With r²SCANh, we obtain for LiNb2O5 (space group P21/c) a V/N of 11.6 Å³ per atom.

With r²SCAN+U, we obtain for orthorhombic CuGd$_{3}$O$_{6}$ (space group Amm2) a V/N of 14.4 Å³ per atom.

Calculations on tetragonal BiSn$_{2}$Ga (space group I$\bar{4}$2d) with LDA yield a V/N of 32.4 Å³ per atom.

Experiment gives Cu3Ti2 (I4/mmm) a volume of 13.77 Å³/atom (diffraction). With r²SCAN, we obtain for tetragonal Cu$_{3}$Ti$_{2}$ (space group I4/mmm) a V/N of 13.6 Å³ per atom.

In the lab, SnS2O6F2 (P21/c) shows a volume of 14.92 Å³/atom (diffraction). With r²SCAN+rVV10, we obtain for monoclinic SnS$_{2}$O$_{6}$F$_{2}$ (space group P2$_{1}$/c) a V/N of 14.1 Å³ per atom.

With HSE06, we obtain for cubic Ge$_{3}$P$_{4}$ (space group P$\bar{4}$3m) a V/N of 20.3 Å³ per atom.

With r²SCAN, we obtain for orthorhombic Y$_{3}$CTe (space group Cmcm) a V/N of 23.5 Å³ per atom.

Calculations on monoclinic InCoHf$_{2}$ (space group C2/m) with r²SCAN yield a V/N of 19.2 Å³ per atom.

Calculations on monoclinic TaLiSe$_{3}$ (space group C2) with r²SCAN+rVV10 yield a V/N of 22.6 Å³ per atom.

With r²SCAN+rVV10, we obtain for monoclinic ZrNa$_{2}$S$_{3}$ (space group C2/m) a V/N of 20.7 Å³ per atom.

Calculations on tetragonal Cd$_{4}$Te$_{3}$S (space group P$\bar{4}$m2) with r²SCAN+rVV10 yield a V/N of 31.9 Å³ per atom.

Calculations on cubic lead scandium tantalum oxide (space group Fm$\bar{3}$m) with HSE06 yield a V/N of 13.4 Å³ per atom.

Calculations on tetragonal In$_{4}$AuIr (space group P4/mmm) with r²SCAN yield a V/N of 22.4 Å³ per atom.

Calculations on cubic In$_{2}$HgO$_{4}$ (space group Fd$\bar{3}$m) with r²SCAN yield a V/N of 14.3 Å³ per atom.

Experiment gives Zn (P63/mmc) a volume of 15.21 Å³/atom (diffraction). Calculations on fcc zinc metal with r²SCAN yield a V/N of 14.3 Å³ per atom.

Calculations on PaTaO5 (space group C2/c) with r²SCAN yield a V/N of 14.2 Å³ per atom.

With r²SCAN+rVV10, we obtain for orthorhombic ZnZr$_{3}$N (space group Cmcm) a V/N of 17.0 Å³ per atom.

With r²SCAN+rVV10, we obtain for Y3NbO (space group Pm-3m) a V/N of 21.5 Å³ per atom.

Experimentally, VSrO3 (Pm-3m) has a volume of 11.32 Å³/atom (diffraction). With r²SCAN+U, we obtain for perovskite VSrO$_{3}$ a V/N of 11.4 Å³ per atom.

With r²SCAN, we obtain for tetragonal Co$_{2}$LaB$_{2}$ (space group I4/mmm) a V/N of 13.2 Å³ per atom.

Calculations on La4Ge2I3 (space group P-3m1) with r²SCAN+rVV10 yield a V/N of 35.4 Å³ per atom.

With r²SCAN, we obtain for tetragonal CdMgLi$_{2}$P$_{2}$ (space group I$\bar{4}$2d) a V/N of 18.4 Å³ per atom.

With r²SCAN+rVV10, we obtain for tetragonal BiY$_{2}$ (space group P4/nmm) a V/N of 29.4 Å³ per atom.

Calculations on BeGeSbP (space group Cc) with r²SCAN yield a V/N of 21.1 Å³ per atom.

With r²SCAN+rVV10, we obtain for Ba2Ag3Ga (space group Imm2) a V/N of 28.9 Å³ per atom.

Calculations on orthorhombic Zn$_{2}$Pd (space group Cmm2) with r²SCAN yield a V/N of 14.0 Å³ per atom.

With r²SCAN, we obtain for orthorhombic CoYGe$_{2}$ (space group Cmcm) a V/N of 17.5 Å³ per atom.

Calculations on tetragonal TlHg$_{6}$ (space group P4/mmm) with r²SCAN yield a V/N of 28.6 Å³ per atom.

Calculations on tetragonal Ga$_{5}$Ni (space group I4/mcm) with r²SCAN yield a V/N of 15.8 Å³ per atom.

In experiments on Mo3Se4 (R-3), the volume is 21.06 Å³/atom (diffraction). With r²SCAN, we obtain for Chevrel-phase Mo$_{3}$Se$_{4}$ a V/N of 22.2 Å³ per atom.

With rev-vdW-DF2, we obtain for rhombohedral calcium zirconium borate (CaZr(BO$_{3}$)$_{2}$) (space group R$\bar{3}$) a V/N of 11.4 Å³ per atom.

Calculations on CaTi2SnO6 (space group Pmn21) with HSE06 yield a V/N of 11.9 Å³ per atom.